Computed values

Measurements on undoped K2 Te2 Zn1 (Ibam) find a band gap of 3.0 eV (powder, optical).
Q: What does HSE06 give for neutral Te on the Zn site in K2 Te2 Zn1 [C2/c, #15] (30-atom cell)?
A: The calculated largest Eg near the Fermi energy is 1.653 eV and the calculated electronic gap between occupied and empty levels is 1.653 eV.

Task: estimate the HSE12 result for Se-site Bi in Ag1 In2 P1 Se2 [I-4m2, #119] (1 in 10).
Answer: calculated largest Eg near the Fermi energy 0.815 eV, calculated electronic gap between occupied and empty levels 0.815 eV, cell spin magnetic moment 1 Bohr magnetons and maximum spin magnetic moment on a single atom 0.326 Bohr magnetons

Q: What does DD-PBE0 give for CdZnSi2P4 [I-4]?
A: The calculated largest Eg near the Fermi energy is 2.016 eV and the calculated electronic gap between occupied and empty levels is 2.016 eV.

In the lab, AgAlSe2 (I-42d) shows a band gap of 2.7 eV (powder, diffuse reflectance).
Task: estimate the mBJ result for silver aluminum diselenide [R-3m, #166].
Answer: calculated largest Eg near the Fermi energy 1.871 eV and calculated electronic gap between occupied and empty levels 1.871 eV

Q: What does r2SCAN+D3(BJ) give for Nb-site Hf in Mg2 Nb1 O6 Sc1 [R3, #146] (1 in 4)?
A: The calculated largest Eg near the Fermi energy is 4.231 eV and the calculated electronic gap between occupied and empty levels is 0.000 eV.

Task: estimate the r²SCAN result for a neutral Si vacancy (site 1 of 3) in TiSi3O8 [Pmmm] (36-atom cell).
Answer: calculated largest Eg near the Fermi energy 2.104 eV and calculated electronic gap between occupied and empty levels 0.000 eV

Q: What does DD-RSH-CAM give for monoclinic indium tantalate?
A: The calculated largest Eg near the Fermi energy is 6.616 eV and the calculated electronic gap between occupied and empty levels is 6.616 eV.

Q: What does CAM-B3LYP give for Bi-site As in Bi1 Na2 Rb1 [Pmmn, #59] (12.5% As)?
A: The calculated largest Eg near the Fermi energy is 2.362 eV and the calculated electronic gap between occupied and empty levels is 2.362 eV.

Q: What does GW (G0W0 from r2SCAN) give for a neutral S vacancy (site 3 of 5) in Pb5SnS5Se [Pm] (24-atom cell) (remark: doubtful)?
A: The calculated largest Eg near the Fermi energy is 0.221 eV.

Q: What does r2SCAN50 give for Sr substituting for Ba in Ba2ZnSn [Fm-3m] (1 in 16) (remark: doubtful)?
A: The calculated largest Eg near the Fermi energy is 1.725 eV and the calculated electronic gap between occupied and empty levels is 1.725 eV.

Q: What does PBEsol give for Na-site Sr (site 1 of 2) in Cl6 K1 Na2 Sb1 [R3, #146] (1 in 8)?
A: The calculated largest Eg near the Fermi energy is 3.113 eV and the calculated electronic gap between occupied and empty levels is 0.000 eV.

Q: What does DD-PBE0 give for a neutral Al vacancy defect (next to 1 As and 3 P) in Al3 As1 In1 P3 [C2, #5] (48-atom cell)?
A: The calculated largest Eg near the Fermi energy is 0.781 eV, the calculated electronic gap between occupied and empty levels is 0.781 eV, the cell spin magnetic moment is 1 Bohr magnetons and the maximum spin magnetic moment on a single atom is 0.182 Bohr magnetons.

Task: estimate the LDA result for a neutral interstitial Li atom in Cr1 O8 Sb1 Sc2 [Cmmm, #65] (24-atom cell) (remark: doubtful).
Answer: calculated largest Eg near the Fermi energy 0.539 eV

Q: What does HSE06 give for a neutral As vacancy defect (site 2 of 5) in As5 Ga6 Sb1 [Pm, #6] (48-atom cell)?
A: The calculated largest Eg near the Fermi energy is 0.352 eV and the calculated electronic gap between occupied and empty levels is 0.000 eV.

Task: estimate the PBE0 result for O-site S in antiperovskite K3OBr (12.5% S).
Answer: calculated largest Eg near the Fermi energy 2.832 eV and calculated electronic gap between occupied and empty levels 2.832 eV

Task: estimate the HLE17 result for La1 Mo2 O8 Rb1 [P4/nnc, #126].
Answer: calculated largest Eg near the Fermi energy 3.011 eV and calculated electronic gap between occupied and empty levels 3.011 eV